hybrid DFT (HSE06) gives wurtz-stannite GaCd2AgSe4 an E_f of -0.67 eV atom⁻¹.

hybrid DFT (HSE06) gives TlLi3 (Fm-3m, #225) (remark: without LO-TO splitting) a highest phonon wavenumber at q = 0 (without LO–TO splitting) of 343 cm⁻¹.

DFT (PBEsol) gives GaInZnSe3Te (P1, #1) a bulk elastic modulus of 35 GPa.

evGW0@r²SCAN gives AgAlSe2 (P3m1) (+1.5% uniaxial strain along [1-100], other dimensions held) a computed energy gap of 2.03 eV. Measurements on unstrained AgAlSe2 (I-42d) find a band gap of 2.5 eV.

GFN1-xTB (tight binding) predicts that SnSi3CGe3 (Pmm2, #25) has a Debye temperature from elastic constants of 350.1 K.

PET-OMAD-S (machine-learned potential) predicts that Na2Te5 (C2/m, #12) (remark: doubtful: it relaxed to a cell whose proportions differ from the given one's by over 8%) has a volume of 32.3 Å³/atom.

DFT (PBEsol) gives NbHfC (R3m, #160) a calculated density of 10.60 g/cm³, an average distance from each atom to its closest neighbor of 2.195 Å, a unit-cell parameter a of 3.186 Å, a c of 15.16 Å and an average Hf-site bond length (3 nearest neighbors) of 2.245 Å.

DFT (LDA) gives LiNi (Pm-3m, #221) (remark: without LO-TO splitting) a highest phonon wavenumber at q = 0 (without LO–TO splitting) of 467 cm⁻¹.

DFT (r2SCAN) gives cubic zinc sulphide (under uniaxial strain of +1% in the [110] direction) a volume of 19.6 Å³/atom. Experiment gives unstrained ZnS (F-43m) a volume of 19.09 Å³/atom (diffraction).

DFT (PBEsol) gives Bi5Al2Ga3 (I-4m2, #119) an E_f of 0.08 eV atom⁻¹.

AM05 gives NiRh5 (P4/mmm, #123) (under uniaxial strain of -1% in the [001] direction) a density of states within about 0.2 eV of the Fermi energy of 1.424 states/eV per atom, a strain-induced change in total energy of 1.057 meV per atom and a uniaxial tensile stress (negative in compression) of -2.667 GPa.

optB88-vdW predicts that Rh4TiZrHf6 (I4mm, #107) has an E_f of -0.62 eV atom⁻¹.

DFT (r2SCAN) gives In7N3Sb4 (R3, #146) (under 6 GPa pressure) a ΔV/V_0 of -7.182 %.

DFT (PBEsol) predicts that SnSrTe2 (R-3m, #166) has a softest optical mode frequency at q = 0 (negative if unstable) of 64.85 cm⁻¹.

hybrid DFT (HSE06) predicts that Mg2SnRb2Te4 (C2/m, #12) has a computed lowest direct bandgap of 1.880 eV.

hybrid DFT (HSE06) predicts that Cd2AuZr (P4/mmm, #123) has a bulk elastic modulus of 100 GPa.